crystal, symmetry, system, method, electron affinity (EA) [eV], observed
Sn₂SSe, "Pmc2₁, no. 26", "sheet, 1 layer", rev-vdW-DF2, 3.40, -
beta-gallium oxide (001) surface, "C2/m, no. 12", 22.3 Å film, LDA, 5.80, Ga2O3 (C2/m): electron affinity = 4 eV
SnSiGe (010) surface, "Cm, no. 8", "8.4 Å film, hydrogen-capped", PBE, 3.51, -
wurtzite GaSb, P63mc, "(11-20) surface, 4.3 Å film", revPBE+D3(BJ), 3.65, GaSb (F-43m): electron affinity = 4.06 eV (approximate value)
β-InSe, P63/mmc, "sheet, 1 layer", PBE0@PBE, 3.81, "InSe (layered, R3m): electron affinity = 4.45 eV (few layers)"
Al₄P₂AsSb (112̄0) surface, "R3m, no. 160", 6.1 Å film, r2SCAN+D3(BJ), 5.05, -
Al₂PAs (112̄0) surface, "R3m, no. 160", 3.9 Å film, WC, 3.97, -
SnMg₂SiN₄ (100) surface, "I4̄, no. 82", 4.7 Å film, PBEsol, 3.59, -
hexagonal Gd2O3, P-3m1, "(0001) surface, 5.8 Å film", PBEsol, 2.92, Gd2O3 (Ia-3): electron affinity = 2.5 eV
cadmium oxide (CdO), -, "(001) film, about 12 Å thick, with Mg for the outermost Cd", PBE, 4.33, -
GaAlP2, R3m, "(11-20) surface, 3.9 Å film", PBEsol, 3.85, -
TlBS₃ (010) surface, "P2₁/c, no. 14", 5.9 Å film, HSE06@PBE, 2.25, -
3C-silicon carbide (110) surface, "F4̄3m, no. 216", "7.7 Å film, hydrogen-capped", r2SCAN, 2.85, -
Zn₂HgSe₃ (100) surface, "Imm2, no. 44", 4.1 Å film, PBEsol, 3.78, -
Ga₃In₂As₅ (112̄0) surface, "R3m, no. 160", 6.2 Å film, PBEsol, 4.72, -
SnSiGe₂ (112̄0) surface, "R3m, no. 160", "4.1 Å film, hydrogen-capped", PBE, 2.87, -